First-principles data

formula  symmetry  system  method  remark  result  observed
YScAl2N4  P2/m  -1.5% (001) biaxial strain  SevenNet-0 (machine-learned potential)  -  softest optical mode frequency at q = 0 (negative if unstable) 107.5 cm^-1  -
KLiTaNbO6  R3  -  SevenNet-0+D3(BJ) (machine-learned potential)  -  enthalpy of formation -2.60 eV atom⁻¹  -
rock-salt PbSe  Fm-3m  -  DFT-PBE  -  computed lowest direct band-gap energy E_dir 0.434 eV  smallest direct gap = 0.29 eV (rocksalt, 300 K)
K5NBr2  P4/mmm  at 0.5 GPa  DFT-PBE  -  (V − V_0)/V_0 -3.899 %  -
calcium chloride  -  two-dimensional structure  DFT-PBEsol  -  computed electronic band gap 5.74 eV  -
LuYAl2O6  P4/mmm  -  DFT-r2SCAN  -  hole conductivity effective mass (directional harmonic mean) 0.751 m_0  -
Sm2Fe5Co12C  C2/m  -  DFT-PBE  -  enthalpy of formation -0.06 eV atom⁻¹  -
Zr2Au  I4/mmm  -  DFT-PBE  without LO-TO splitting  top zone-centre optical mode 208 cm^-1  -
ordered Mg0.4Zn0.6O  Imm2  -1% (001) biaxial strain  DFT-r2SCAN  -  electron band mass 0.28 m_0  -
GaInO3  R32  +1.5% uniaxial strain along [0001]  HSE06@PBE  -  computed electronic band gap 3.17 eV  unstrained GaInO3 (β-Ga2O3 type, C2/m): band gap = 3.3 eV (approximate)
HfWO5  Pmm2  -  DFT-PBE  -  lattice parameter along the a axis 3.846 Å; unit-cell edge length b 8.059 Å; lattice constant c 6.211 Å; density ρ 7.631 g/cm3; ⟨d_NN⟩ 1.890 Å  -
platinum monobismuthide  P63/mmc  at the lattice parameters of PtSb  DFT-PBEsol  -  ⟨d_NN⟩ 2.749 Å; mean bond length between the Bi site and its 6 nearest neighbours 2.769 Å  -
NaBiHf2O6  P4mm  -  DFT-PBE  -  electron band mass 0.97 m_0  -
Hf2SnGeO8  Immm  +1% biaxial strain in the (100) plane, other dimensions held  DFT-PBEsol  -  strain energy 3.161 meV/atom; mean biaxial stress (tension positive) 4.243 GPa  -
Pb2AlBiO6  Fm-3m  -  DFT-PBEsol  doubtful: the gap is so narrow that the bands may be crossed or inverted  computed electronic band gap 0.08 eV  -
cubic LaAlO3  Pm-3m  -3% biaxial strain in the (110) plane  PET-OMat-S (machine-learned potential)  -  strain energy 28.31 meV/atom; mean biaxial stress (tension positive) -14.43 GPa  -
CoPtNi2Si4  Pm  +2.4% (001) biaxial strain  GFN1-xTB (tight binding)  doubtful: it relaxed to a cell whose proportions differ from the given one's by over 8%  cell volume per atom 14.3 Å^3/atom  -
MgCd5S3Se3  P3m1  -1.5% (0001) biaxial strain  HSE06@PBE  -  computed lowest direct band-gap energy E_dir 1.602 eV  -
ordered Mg0.75Zn0.25Te0.875Se0.125  Imm2  -  DFT-PBEsol  -  hole conductivity effective mass (directional harmonic mean) 0.471 m_0  -
Ag2FBr  R-3m  -  PET-MAD-S 1.6 (machine-learned potential)  -  K_0 52 GPa  -
CaLaTi2O6  Fm-3m  at the lattice parameters of CaLaRu2O6  BLYP  -  DOS within ~0.2 eV of E_F 0.279 states/eV per atom  -
PbSnO2  P4mm  uniaxial strain ε = +1% along [001]  GLLB-SC  -  electron band mass 0.31 m_0  -
Ta2TiN3  P-6m2  at 4 GPa  DFT-PBE  -  DOS within ~0.2 eV of E_F 0.460 states/eV per atom  -
NaLaZr2O6  Amm2  -  MACE-MPA-0 (machine-learned potential)  -  enthalpy of formation -3.27 eV atom⁻¹  -
silver bismuth sulfide  P4/mmm  -  DFT-PBEsol  -  cell volume per atom 21.4 Å^3/atom  AgBiS2 (P-3m1): volume = 22.79 Å³/atom (diffraction)
B1 lithium chloride  -  at 6 GPa  DFT-r2SCAN  -  hole conductivity effective mass (directional harmonic mean) 1.169 m_0; m.p. 1662 K  LiCl (α, Fm-3m) at ambient pressure: melting point = 883 K
CuCo3  P-6m2  -  DFT-PBEsol  -  magnetic moment 1.21 μB per atom  -
FeNi2O3  P-3m1  -  DFT-PBEsol  -  magnetic moment 1.30 μB per atom  -
Y4PO4I  C2/m  -  DFT-r2SCAN  -  electron band mass 1.72 m_0  -
ordered In0.5Ga1.5BiN3  P31m  -  DFT-PBEsol  -  density ρ 7.775 g/cm3; ⟨d_NN⟩ 2.036 Å; lattice parameter along the a axis 5.804 Å; lattice constant c 6.048 Å; mean bond length between the Bi site and its 4 nearest neighbours 2.350 Å  -
GeHfO4  Cmmm  -  DFT-PBE  -  cell volume per atom 11.3 Å^3/atom  GeHfO4 (I41/a): volume = 10.34 Å³/atom (diffraction)
Ga2AlN3  Cm  -  MS2  -  computed electronic band gap 2.76 eV  Ga2AlN3 (alloy, P63mc): band gap = 4.09 eV (film, photoluminescence peak)